DFT results

Crystal, Symmetry, Theory, Remark, Calculated electronic band gap [eV], experimental value
TlCaInCl6, "P-31c, #163", HSE06, -, 4.21, -
Ba2HoSbO6, Fm-3m, HSE06, 4f levels left out, 5.61, -
CaLa2GeO6, "R-3, #148", HSE06, -, 6.28, -
cyclotriborazane (B3N3H12), -, r²SCAN+rVV10, -, 6.25, -
YPS, P4/nmm, r²SCAN, -, 0.00, -
C22H24Er2O16, P-1, HSE06, 4f levels left out, 4.52, -
C4H4CuIN2S, P-1, HSE06, -, 1.92, -
Nd6TcO12, "R-3, #148", HSE06, 4f levels left out, 1.63, -
Ca2MgSi2O7, "P2_1/c, #14", r²SCAN, -, 5.46, "Ca2MgSi2O7 (P-421m): optical gap 7.0 eV (roughly, between 10 K and room temperature, from the excitation spectra of Eu²⁺)"
proustite Ag3AsS3, -, HSE06, -, 1.90, band gap 2.0 eV (approximate)
Ca4Al6O12(SO4), "I-4, #82", HSE06, -, 6.23, -
LaNi2Rh3, P6/mmm, HSE06, -, 0.00, -
CoF3, "C2/c, #15", HSE06, -, 4.08, -
C12H12N2O4, "Cc, #9", HSE06, -, 4.45, -
HgH2SeBr2, "Cmc2_1, #36", HSE06, -, 2.90, -
W3MoTe2Se4S2, P3m1, r²SCAN+rVV10, -, 0.07, -
C10H9N, P21/c, HSE06, -, 3.69, -
Sr2Ag3, Immm, r²SCAN, -, 0.00, -
C7H6ClNO5, "P-1, #2", HSE06, -, 3.19, -
Ga3BN4, "Cm, #8", HSE06, -, 3.64, -
LiIn2GaF6, "Fm-3m, #225", r²SCAN, -, 3.22, -
Sr2IrPt3Ge4, "P-4m2, #115", r²SCAN, -, 0.00, -
K2MnNp2Se6, C2/m, HSE06, -, 1.88, -
Ag2ZnF6, "P2_1/c, #14", HSE06, -, 2.83, -
Cs2DyTmSe4, "P2/m, #10", r²SCAN+rVV10, 4f levels left out, 2.09, -
CdAl4O7, C2/c, GW (G0W0@r²SCAN), -, 6.13, -
RbEuPO4, "Pnma, #62", HSE06, -, 3.58, -
K6HgF8, "R-3, #148", r²SCAN, -, 4.02, -
BaNi5Ge3, "Cmcm, #63", HSE06, -, 0.00, -
RbNaTa2O6, "P4/mmm, #123", HSE06, -, 3.60, -
MgPtO2, "Cmmm, #65", HSE06, -, 0.00, -
CaMg2Ag2Sn2, R-3m, HSE06, -, 0.00, -